Re₅FeCo₄ (P4/mmm) by DFT-PBEsol (remark: doubtful) → calculated band gap Eg 0.00 eV
Pd5CuCd4 (P4/mmm), +1.5% uniaxial strain along [110] by DFT-PBEsol → calculated band gap Eg 0.00 eV
CsNaGeF₆ (P312) by DFT-PBEsol → calculated band gap Eg 6.03 eV
Hf₂Ti₂S₅Se₃ (Pm) by HSE06+D3 → calculated band gap Eg 0.61 eV
Ba₅Ga₅Sn (P6̄m2) by DFT-PBEsol → calculated band gap Eg 0.00 eV
SrCd₂N₂ (P3̄m1) by vdW-DF3-opt2 → calculated band gap Eg 0.00 eV
Ba₂Ag₂Te₂Se (C2/m) by DFT-r2SCAN → calculated band gap Eg 1.55 eV
HfZr₃Si₈ (Cm), Imm2 order by DFT-HSE06 → calculated band gap Eg 0.00 eV
InTe (Fm-3m), +2% uniaxial strain along [110], other dimensions held by DFT-PBEsol → calculated band gap Eg 0.00 eV; vs experimental value: unstrained InTe (tetragonal TlSe-type, I4/mcm): band gap = 0.4 eV (77 K, scanning tunnelling spectroscopy)
ZrHfSe₂Te₂ (P2/m), +1.5% uniaxial strain along [100] by DFT-HSE06 → calculated band gap Eg 0.00 eV
MgCd₃SeTe₃ (P3m1), -1.2% biaxial strain in the (0001) plane by DFT (LDA) → calculated band gap Eg 0.40 eV
C10H5FN2 (P-1), at 1.5 GPa by DD-RSH-CAM → calculated band gap Eg 4.12 eV
TeSe3O (P1), at 2 GPa by DFT-HSE06 → calculated band gap Eg 1.49 eV
LuNbS4 (C2/c) by DFT-HSE06 → calculated band gap Eg 0.87 eV
lithium barium orthosilicate (Li₂BaSiO₄) (I4̄2m), -2% biaxial strain in the (100) plane by evGW@r2SCAN → calculated band gap Eg 7.87 eV
Hf4Al3 (P6/mmm) by LAK → calculated band gap Eg 0.00 eV